DFT results

Crystal; Space group; Case; Method; V/N [Å³/atom]; measured
LiRhAl2; Fm-3m; -; DFT (PBE); 13.9; volume 13.35 Å³/atom (diffraction)
ZrGeSi₄N₈; Pm; biaxially strained by -1.2% in the (001) plane; GFN1-xTB (tight binding); 11.8; -